At the PET-OMAD-S (machine-learned potential) level, Nb2O5 (Cmmm) shows a volume of 14 Å³/atom. In the lab, Nb2O5 (C2/c) shows a volume of 11.91 Å³/atom (diffraction). At the GGA-PBEsol level, a freestanding sheet of Hf3NbSe8 shows a density of states within about 0.2 eV of the Fermi level of 0.365 states/eV per atom. According to GGA-PBEsol, Ta2MoC3 (P-3m1) has an energy of formation of -0.4 eV/atom. According to GGA-PBE, CuCo4AlSe8 (F-43m) (uniaxial strain ε = -1.5% along [111]) (remark: doubtful: the gap is so narrow that the bands may be inverted) has a mean electron mass of 0.99 m_e. According to LDA, Au2Cl3 (R-3c) (on the lattice of Li2Cl3) has a density of states within about 0.2 eV of the Fermi level of 0.694 states/eV per atom. At the GGA-PBEsol level, bilayer iridate Sr3Ir2O7 (Ccce) (uniaxially strained by +2% along [100], zero transverse strain) (remark: doubtful) shows a density of states within about 0.4 eV of the Fermi level of 0.518 states/eV per atom. At the GGA-PBE level, Cu2InAlS4 (P-3m1) shows a calculated band gap of 1.2 eV. According to rSCAN, Nb4VC2N3 (P-6m2) has a volume of 11 Å³/atom. According to GGA-PBE, CsCl-type FeAl has a volume of 12 Å³/atom. Experiment gives it a volume of 12.32 Å³/atom (diffraction). According to r²SCAN, AgGaS2 (P-4m2) has an energy relative to the Pmn21 structure of -76.98 meV/atom. According to HSE06@PBE, WMoS2Te2 (P3m1) (uniaxial strain ε = -0.8% along [1-100]) has a calculated smallest direct gap of 1.894 eV. At the GGA-PBEsol level, HfTi3O8 (Cm) (-2.4% biaxial strain parallel to (001)) shows a longest distance from Ti to its first shell of neighbours of 2.122 Å and a strain normal to the (001) plane of 2.065 %. At the r²SCAN level, CdSnO2 (P21/m) shows a shortest distance from O to its first shell of neighbours of 2.050 Å and a longest distance from O to its first shell of neighbours of 2.430 Å. According to PET-OMat-S (machine-learned potential), CuSbSe2 (R3m) has an energy of formation of 0.0 eV/atom. Experiment gives CuSbSe2 (Pnma) a formation enthalpy of -98.4 kJ/mol (at 298 K, by electromotive force measurements). According to PET-MAD-S 1.6 (machine-learned potential), Hf2TaC3 (I4/mmm) has a bulk modulus of 233 GPa. At the GGA-PBE level, FeN (P63/mmc) shows a volume of 8 Å³/atom. Measurements on it find a volume of 7.29 Å³/atom (diffraction). According to PET-OMAD-S (machine-learned potential), W2TiVS8 (Cmm2) (remark: without LO-TO splitting) has a top optical phonon of 472 cm-1. At the PET-OMat-S (machine-learned potential) level, CoV2RuO6 (R3) shows a volume of 11 Å³/atom. According to PET-OMAD-S (machine-learned potential), CdAs (Pbca) (+0.8% biaxial strain in the (001) plane) has an energy relative to the unstrained cell of 0.786 meV/atom and a mean in-plane stress, positive in tension of 0.705 GPa. According to LDA, CdI2-type FeBr2 (P-3m1) (remark: doubtful: it includes the strain energy of another functional's geometry) has an energy of formation of -0.6 eV/atom. In experiments on it, the formation enthalpy is -248.9 kJ/mol (298.15 K, solution calorimetry). At the r2SCAN+D3(BJ)-ATM level, ZnSnN2 (P-6m2) shows a volume of 15 Å³/atom. According to PBE+D3(BJ), MoSSe (P63mc) has a volume of 18 Å³/atom. At the rev-vdW-DF2 level, In2VPO8 (Amm2) (+3.6% biaxial strain in the (001) plane) shows a volume of 14 Å³/atom. According to PBE0@PBE, a sheet of BiSbTe3 has an electron affinity of 4.0 eV.